Computed values

At the r2SCAN meta-GGA level, Ti3Mo5 (Pbam, no. 55) shows a heat of formation of 0.0 eV/atom.
At the DFT (PBEsol) level, Zr3TaSn2 (P-3m1, no. 164) shows a heat of formation of -0.4 eV/atom.
At the r2SCAN meta-GGA level, BaCu3O4 (Cmmm) (remark: doubtful: it includes the strain energy of another functional's geometry) shows a heat of formation of -1.3 eV/atom.
At the DFT (PBEsol) level, ScGa6As7 (R3m, no. 160) shows a volume of 23 Å3/atom.
According to r2SCAN meta-GGA, V5RhIn2 (P-4m2, no. 115) (strained +4.5% in shear between [100] and [001]) has a computed VBM–CBM gap of 0.0 eV.
According to r2SCAN meta-GGA, Mn5Ga (Cmmm, no. 65) ((001) biaxial strain, ε = -0.5%) (remark: doubtful) has a magnetic moment of 0.4 μB per atom.
At the DFT (PBEsol) level, ZrV2WN2 (P21/m) shows a DOS near E_F (about ±0.4 eV) of 0.493 states/eV per atom and a total-energy difference E − E(ordered P4mm) of -88.25 meV per atom.
At the DFT (PBEsol) level, ordered Ge1.5Sn1.5C2 (R3m, no. 160) shows a volume of 16 Å3/atom.
According to HSE12s, La3FeGaS7 (P6_3, no. 173) (ISPIN = 1) has a computed VBM–CBM gap of 3.3 eV.
According to BLYP, PdPtFeTe6 (P312, no. 149) has a magnetic moment of 0.1 μB per atom.
According to PBEsol+DMFT, Ni2V2O7 (C2/c) (on the lattice of Zn2V2O7) has a maximum PM-phase persistent d-shell moment of 1.846 μB and a maximum short-time (τ = 0) d-shell moment of 1.894 μB.
At the DFT (PBEsol) level, In2GaAs3 (C2/m) shows a DOS near E_F (about ±0.4 eV) of 0.329 states/eV per atom.
According to SevenNet-0 (machine-learned potential), Ni5GaAs (P4/mmm, no. 123) (remark: without LO-TO splitting) has a highest Γ-point phonon frequency of 265 cm⁻¹.
At the DFT (PBEsol) level, ordered Ba2Sn0.75Ge0.25P2 (P1, no. 1) (-2.4% biaxial (001) strain at constant perpendicular cell length) shows a hole effective mass m_h* harmonically averaged over directions of 0.475 m0, a strain-induced change in total energy of 11.60 meV per atom and a mean biaxial stress (tension positive) of -2.659 GPa.
According to r2SCAN0, RbPbGeO3F (P-6m2, no. 187) (with the lattice vectors of CsPbGeO3F) has a computed VBM–CBM gap of 5.3 eV.
At the MACE-MPA-0 (machine-learned potential) level, elemental silver (Ag) (Fm-3m, no. 225) ((111) biaxial strain, ε = +1.5%) shows a volume of 18 Å3/atom. Measurements on unstrained Ag (Fm-3m) find a volume of 16.87 Å³/atom (diffraction).
At the HSE06 hybrid DFT level, Zr3Nb3Ir2 (Pmm2) shows a bulk elastic modulus of 191 GPa.
At the DFT (PBEsol) level, cubic double perovskite strontium aluminum tantalate (+2% strain along [110], no Poisson relaxation) shows an optical transition energy (median) of 8.741 eV, a strain-induced change in total energy of 4.550 meV per atom and a uniaxial stress (tension positive) of 6.371 GPa.
At the r2SCAN meta-GGA level, ZrTeF2 (Pmmn, no. 59) shows a photon energy at which the absorption coefficient reaches 10 μm⁻¹ of 1.990 eV, a reflectivity R(λ = 589 nm) of 38.85 %, a real refractive index (589 nm) of 4.184, an extinction coefficient k at 589 nm of 0.704, a real refractive index (193 nm) of 1.029 and an extinction coefficient k at 193 nm of 1.479.
According to SCAN, In2AlP2Sb (P-3m1, no. 164) has a DOS near E_F (about ±0.2 eV) of 0.360 states/eV per atom.
At the PET-MAD-S 1.6 (machine-learned potential) level, ordered CdGe0.5Si0.5As2 (I-42m, no. 121) shows a C44 of 40.81 GPa, a Poisson's ratio ν_H in the Hill approximation of 0.295, a polycrystalline longitudinal elastic wave velocity v_l of 4.382 km/s, a speed of sound (shear waves, polycrystal) of 2.361 km/s and a θ_D from the mean sound velocity of 269.2 K.
At the DFT (PBEsol) level, Rb2AgLaCl6 (Fm-3m, no. 225) shows a lowest optical phonon frequency at Γ (imaginary shown as negative) of -55.05 cm⁻¹, a mean high-frequency relative permittivity of 3.130, a mean long-wavelength refractive index of 1.769 and an optical anisotropy Δn (n_e − n_o) of 0.000.
According to HISS, CsGeBiI6 (P312, no. 149) has a C33 of 9.42 GPa, a C44 of 3.74 GPa, a Poisson's ratio ν_H in the Hill approximation of 0.331, a polycrystalline longitudinal elastic wave velocity v_l of 1.826 km/s, a speed of sound (shear waves, polycrystal) of 0.917 km/s and a θ_D from the mean sound velocity of 82.48 K.
At the DFT (PBEsol) level, Li2SiF6 (P321) shows a heat of formation of -3.2 eV/atom. Measurements on it find a formation enthalpy of -704.4 kcal/mol (298 K).